Computed values

r2SCAN+rVV10 predicts that Mo3WS5Se3 (Pm) has a computed energy band gap of 0.92 eV.

PBE predicts that CoFe (P-6m2) (remark: doubtful) has a magnetic moment per atom of 0.10 μ_B/atom. In the lab, CoFe (ordered CsCl type, Pm-3m) shows a saturation moment per atom of 2.5 μB (298 K, atomically ordered, approximate value).

MACE-MPA-0 (machine-learned potential) gives neutral V_As in cristobalite-type boron arsenate (I-4) (pure-element reservoirs, 30-atom supercell) a ΔE_f of 8.63 eV.

r2SCAN gives neutral V_Ti (site 1 of 2) in Ti4ZrHfN6 (P-1) (pure-element reservoirs, 24-atom supercell) a ΔE_f of 3.25 eV.

rev-vdW-DF2 gives Cl substituting for Te (site 3 of 3) in Mo2SeTe3 (P3m1) (1 in 12) (remark: doubtful) a ΔE_sub of -0.29 eV.

PBEsol gives the (101) face of GaNaTe2 (I4/mcm) (7.8 Å thick) a CBM depth below vacuum of 3.87 eV.

r2SCAN predicts that a two-dimensional structure of HfSSe (P3m1) (2-layer) (remark: doubtful) has an ionization energy of 5.98 eV.

PBEsol gives face-centered cubic aluminum a volume of 16.2 Å3/atom. Experimentally, Al (Fm-3m) has a volume of 16.60 Å³/atom (diffraction).